| crystal | space group | system | functional | plasma frequency ωp of the free electrons [eV] | experiment |
|---|---|---|---|---|---|
| Y2PtGe | Amm2 | - | r2SCAN, from the optical spectrum | 3.13 | - |
| Ta3Te2 | I4/mmm, no. 139 | - | r2SCAN, from the optical spectrum | 4.28 | - |
| rock-salt scandium monosulfide | - | - | r2SCAN, from the optical spectrum | 6.70 | - |
| CaHg2Bi | I4/mmm, no. 139 | - | r2SCAN, from the optical spectrum | 5.44 | - |
| PrGeSi | I41md, no. 109 | - | r2SCAN, from the optical spectrum | 5.58 | - |
| MnAl2Si | P63/mmc, no. 194 | - | r2SCAN, from the optical spectrum | 3.08 | - |
| Ca3CuON2 | P4/mmm, no. 123 | - | r2SCAN, from the optical spectrum | 2.05 | - |
| TiWTc2 | Fm-3m, no. 225 | - | r2SCAN, from the optical spectrum | 4.21 | - |
| TbAl2 (terbium dialuminide) | Fd-3m, no. 227 | - | r2SCAN, from the optical spectrum | 3.62 | - |
| Tc2Fe3Si | I41/amd, no. 141 | - | r2SCAN, from the optical spectrum | 2.19 | - |
| Ba4SI3 | P2/c | wavelength: 1550, thickness: 10 | PBEsol, from the optical spectrum | 2.61 | - |
| Cr5SiB2 | I4/mcm | - | r2SCAN, from the optical spectrum | 1.91 | - |
| Sc5Sb4S | I4/mmm, no. 139 | - | r2SCAN+rVV10, from the optical spectrum | 2.80 | - |
| La4CO3 | Cmmm, no. 65 | - | r2SCAN, from the optical spectrum | 4.70 | - |
| Heusler Co2ZrSn | Fm-3m | - | r2SCAN, from the optical spectrum | 3.18 | - |
| V7W | Im-3m, no. 229 | - | r2SCAN, from the optical spectrum | 5.86 | - |
| Cu2Sb-type manganese aluminum germanide | - | - | r2SCAN, from the optical spectrum | 3.63 | - |
| Ca2Cu7 | R-3m, no. 166 | - | r2SCAN, from the optical spectrum | 4.68 | - |
| AlB2-type MgB2 | P6/mmm | wavelength: 633, thickness: 10 | PBEsol, from the optical spectrum | 7.11 | plasma energy = 6.3 eV (in the basal plane, 295 K, ellipsometry and reflectivity) |
| HfZnAl2 | P4/mmm, no. 123 | - | r2SCAN+rVV10, from the optical spectrum | 5.92 | - |
| Ti6ON5 | C2/m, no. 12 | wavelength: 633, thickness: 10 | r2SCAN, from the optical spectrum | 4.88 | - |
| SrAg4Si2 | Cmmm, no. 65 | - | r2SCAN, from the optical spectrum | 5.88 | - |
| NbZn2Ga | P4/mmm, no. 123 | - | r2SCAN+rVV10, from the optical spectrum | 5.04 | - |
| Sc3Se4 | R3m, no. 160 | - | r2SCAN, from the optical spectrum | 2.41 | - |
| MoGeSi | P4/nmm, no. 129 | - | r2SCAN, from the optical spectrum | 2.53 | - |
| Pr3Rh7Pd2 | R-3m, no. 166 | - | r2SCAN, from the optical spectrum | 3.38 | - |
| delta-molybdenum mononitride | P63mc, no. 186 | - | r2SCAN, from the optical spectrum | 3.41 | - |
| PrFeCo4 | P-6m2, no. 187 | - | r2SCAN, from the optical spectrum | 3.75 | - |
| Ag3BiTe4 | C2/m, no. 12 | - | r2SCAN+rVV10, from the optical spectrum | 3.52 | - |
| V3Fe | Pm-3n, no. 223 | - | r2SCAN, from the optical spectrum | 2.62 | - |
| Ca2La3N4 | C2/m, no. 12 | wavelength: 633, thickness: 10 | r2SCAN, from the optical spectrum | 1.64 | - |
| Ca3Pt4Zn7 | C2/m, no. 12 | - | r2SCAN, from the optical spectrum | 4.01 | - |